Within WC, Al5As5GaSb [P3m1] (-1.5% biaxial strain parallel to (0001)) is found to have a theoretical electronic band gap of 0.3 eV.
Measurements on unstrained BaTa2O6 (hexagonal, P6/mmm) find a density of 7.65 g/cm³ (experimental density). barium metatantalate [P-31m] (+1.5% biaxial strain parallel to (11-20)) was studied in r2SCAN meta-GGA, where its length of lattice vector a equals 5.395 Å, its unit cell dimension c equals 5.767 Å, its volumetric mass density equals 6.895 g/cm³, its nearest-neighbor distance averaged over all atoms equals 2.071 Å, its distance from tantalum to the closest atom in its first coordination shell equals 1.982 Å and its longest Ta–X distance (X = first-shell neighbor) equals 1.995 Å.
Within DFT (PBEsol), Cs2MgPbS2Se2 [C2] is found to have a volume of 31 A^3/atom.
In the lab, unstrained NiGa2S4 (trigonal layered, P-3m1) shows an optical gap of 1.5 eV (single crystal, reflectance with Kramers-Kronig analysis). nickel gallium sulfide [C2/m] (-3% uniaxial strain parallel to [010]) was studied in DFT-LDA, where its theoretical electronic band gap equals 0.0 eV.
Within HSE06 hybrid DFT, Ag3CuTi2 [P-6m2] is found to have a density of states within about 0.4 eV of the Fermi energy of 0.610 states/eV per atom, a G_VRH of 40.27 GPa, an aggregate Young's modulus Y (VRH) of 108.4 GPa, a highest zone-center phonon frequency of the computed cell of 229.9 cm^-1, a mixing energy relative to TiCu2 and TiAg2 in the P6/mmm structure of 28.86 meV per atom and a Voigt-Reuss-Hill Poisson ratio ν_VRH of 0.346.
AlCOSc [R-3m] was studied in DFT (PBEsol), where its theoretical electronic band gap equals 0.3 eV.
Within HSE06 hybrid DFT, CaIO6RbSr [R3] (at a pressure of 10 GPa) is found to have a volume of 14 A^3/atom.
Within DFT (PBEsol), CsH6InRu [P312] is found to have a volume of 14 A^3/atom.
As measured, unstrained BN (rhombohedral, ABC stacking, R3m) has a highest zone-centre phonon of 1366 cm⁻¹ (powder, Raman spectroscopy). r-boron nitride [R3m] (+1.5% uniaxial strain parallel to [11-20]) was studied in rev-vdW-DF2 (remark: without LO-TO splitting), where its highest Γ-point phonon frequency equals 1322 cm^-1.
MgCdZnS3 [P3m1] (-2.4% biaxial strain in the (0001) plane) was studied in r2SCAN meta-GGA, where its length of lattice vector a equals 3.882 Å, its unit cell dimension c equals 10.02 Å, its volumetric mass density equals 3.789 g/cm³, its nearest-neighbor distance averaged over all atoms equals 2.391 Å, its distance from cadmium to the closest atom in its first coordination shell equals 2.497 Å and its longest Cd–X distance (X = first-shell neighbor) equals 2.522 Å.
Ti2Cr [Cmcm] (-1% biaxial strain in the (001) plane) was studied in DFT (PBEsol), where its volume equals 14 A^3/atom.
Within DFT (PBEsol), CrB-type vanadium monoboride [Cmcm] (+2.4% biaxial strain parallel to (100)) (remark: without LO-TO splitting) is found to have a highest Γ-point phonon frequency of 738 cm^-1.